Calculated properties

SevenNet-l3i5 (machine-learned potential) run on Ba7 Bi3 S2 (I4/mmm) finished: bulk modulus K = 30 GPa
PBEsol run on Bi3 Ga4 P1 (P-43m) finished: reflectivity at 589 nm = 43.12 %, refractive index at 589 nm = 3.904, imaginary part of the refractive index at 589 nm = 1.846, refractive index at 193 nm = 0.757, imaginary part of the refractive index at 193 nm = 2.125
HSE06+SOC run on H6 K1 Mn1 Na1 (P42/mmc) finished: largest local magnetic moment (spin contribution) = 3.237 μ_B, max. abs. orbital moment on a single atom = 0.004 μ_B
PBEsol run on In1 V3 (P4/mmm) finished: frequency of the lowest Γ-point optical mode (negative values denote imaginary frequencies) = 150.9 1/cm
SevenNet-0 (machine-learned potential) run on Al1 Lu4 Mg3 (P4/mmm), on the lattice of Mg3Sc4Al finished: elastic stiffness c44 = 31.96 GPa, ν (Hill average) = 0.371, polycrystalline P-wave velocity = 3.737 km/s, S-wave velocity of the polycrystalline material = 1.691 km/s, Debye temperature (elastic) = 201.3 K
PBEsol run on Ge2 Pd3 Pt1 Si2 (P4mm) finished: density of states N(E) averaged over approximately EF ± 0.2 eV = 0.273 states/eV per atom
r2SCAN run on MnGe2 (P4/mmm), spins ferromagnetic finished: density of states N(E) averaged over approximately EF ± 0.4 eV = 0.419 states/eV per atom, spin polarization around the Fermi energy = -9.12 %, largest local magnetic moment (spin contribution) = 3.213 μ_B
DD-r²SCANH run on C15H10O2 (P-1), at 2 GPa finished: computed minimum direct band gap = 3.117 eV
PBEsol run on Ba3CaRh2O8 (P-3m1) finished: density of states N(E) averaged over approximately EF ± 0.4 eV = 0.470 states/eV per atom, spin polarization around the Fermi energy = 15.92 %, largest local magnetic moment (spin contribution) = 0.407 μ_B
PBEsol run on Al2 As3 B2 N1 (Amm2) finished: formation enthalpy = 0.0 eV/atom
r2SCAN run on ordered Sn0.4375Ge0.4375Si0.125 (P3m1), -1% biaxial strain in the (10-10) plane finished: computed energy gap = 0.0 eV
HSE06+D3 run on N (P42/mnm) finished: D_calc = 1.106 g/cm^3, average nearest-neighbor distance = 1.102 Å, lattice parameter c = 5.304 Å, minimum N–neighbor distance d_min = 1.102 Å [measured: N2 (solid): density = 1.026 g/cm³ (solid)]
r2SCAN run on In4GaB2P7 (Imm2), +3% biaxial strain in the (010) plane, other dimensions held finished: computed minimum direct band gap = 0.627 eV
PBEsol run on BaSi2 (P4332), at 1.5 GPa finished: volume per atom = 24 Å^3/atom [measured: BaSi2 (P-3m1) at ambient pressure: volume = 25.20 Å³/atom (diffraction)]
r2SCAN run on Al2 In1 (P-3m1) finished: formation enthalpy = 0.2 eV/atom
HSE06 run on La4Pb3 (R-3) (remark: doubtful: this method may have relaxed the cell to another structure than the given one) finished: density of states N(E) averaged over approximately EF ± 0.4 eV = 0.328 states/eV per atom